optB86b-vdW predicts that a (1 1 0)-oriented surface of Sn$_2$SiGe (Imm2) (12.4 Å thick hydrogen-passivated film) has a CBM depth below vacuum of 4.2 eV.
r2SCAN meta-GGA gives a sheet of BN a CBM depth below vacuum of 0.8 eV.
r2SCAN+D3(BJ)-ATM gives a (11$\bar{2}$0)-oriented surface of ZnCdSe$_2$ (P3m1) (6.2 Å thick layer) a CBM depth below vacuum of 3.7 eV.
HSE06 hybrid DFT predicts that a (1 0 0)-oriented surface of Pb$_6$S$_5$Se (C2/m) (19.2 Å thick layer) has a CBM depth below vacuum of 3.9 eV.
r2SCAN meta-GGA gives a (11$\bar{2}$0)-oriented surface of NbSiC$_2$ (P6$_3$mc) (6.4 Å thick layer) a CBM depth below vacuum of 3.6 eV.
PBE0@PBE predicts that a (0001)-oriented surface of corundum-type diindium trioxide (4.9 Å thick layer) has a CBM depth below vacuum of 3.9 eV. As measured, In2O3 (Ia-3) has an electron affinity of 4.5 eV.
DFT (PBE) predicts that a (11$\bar{2}$0)-oriented surface of CuPt-ordered Ga$_2$PAs (8.0 Å thick layer) has a CBM depth below vacuum of 4.0 eV.
DFT (PBE) gives a (11$\bar{2}$0)-oriented surface of Y$_3$C$_2$I (P$\bar{3}$m1) (7.5 Å thick layer) a CBM depth below vacuum of 2.4 eV.
r2SCAN meta-GGA predicts that a (0 0 1)-oriented surface of altaite (lead monotelluride) (19.3 Å thick layer) has a CBM depth below vacuum of 3.4 eV. Measurements on PbTe (Fm-3m) find an electron affinity of 4.6 eV (photoemission).
PW91 gives a (1 1 0)-oriented surface of rock-salt thallium monobromide (Fm$\bar{3}$m) (18.6 Å thick layer) a CBM depth below vacuum of 3.0 eV.
r2SCAN meta-GGA predicts that a (0001)-oriented surface of β-trisilicon tetranitride (7.3 Å thick layer) has a CBM depth below vacuum of 3.6 eV. In experiments on Si3N4 (amorphous), the electron affinity is 2.1 eV.
DFT (PBEsol) predicts that a (11$\bar{2}$0)-oriented surface of Zn$_2$MgS$_3$ (P3m1) (3.9 Å thick layer) has a CBM depth below vacuum of 3.3 eV.
PBE+D3 gives a sheet of SnBaF₄ (P4/nmm) (N = 2 layers) a CBM depth below vacuum of 2.1 eV.
DFT (PBE) gives a (1 1 0)-oriented surface of HfSiO$_4$ (hafnium(IV) silicate) (I4$_1$/amd) (9.3 Å thick layer) a CBM depth below vacuum of 3.4 eV.
SCAN predicts that a (11$\bar{2}$0)-oriented surface of Mg$_2$AsCl (R3m) (6.5 Å thick layer) has a CBM depth below vacuum of 3.8 eV.
rev-vdW-DF2 gives a nanosheet of TiHf$_2$S$_6$ (C2/m) (number of layers: 2) a CBM depth below vacuum of 5.8 eV.
DFT (PBEsol) gives a sheet of 6H-CdI2 (P-3m1) (2 layers) a CBM depth below vacuum of 4.0 eV.
HSE06@PBE predicts that a nanosheet of ZnPS$_3$ (C2/m) (number of layers: 2) has a CBM depth below vacuum of 3.4 eV.
r2SCAN meta-GGA gives a (1 1 0)-oriented surface of Cd$_3$SeS$_2$ (Cmc2$_1$) (18.8 Å thick layer) a CBM depth below vacuum of 4.4 eV.
r2SCAN meta-GGA predicts that a (0 0 1)-oriented surface of Be$_2$Na$_2$O$_3$ (P2$_1$/c) (7.4 Å thick layer) has a CBM depth below vacuum of 1.3 eV.
HSE06 hybrid DFT gives a nanosheet of WSe$_2$ (tungsten(IV) selenide) a CBM depth below vacuum of 3.2 eV.
DFT (PBE) predicts that a (0 1 0)-oriented surface of NbLaBa$_2$O$_6$ (C2/m) (9.2 Å thick layer) has a CBM depth below vacuum of 2.9 eV.
DFT (PBEsol) predicts that the Sb$_{S}$ defect (3-fold site) in a sheet of Bi$_2$S$_3$ (bismuth sulphide) (substituted fraction x = 1/18) (remark: doubtful) has a CBM depth below vacuum of 5.2 eV.
rev-vdW-DF2 gives a nanosheet of Ge$_2$SSe (P2$_1$/m) (number of layers: 3) a CBM depth below vacuum of 3.8 eV.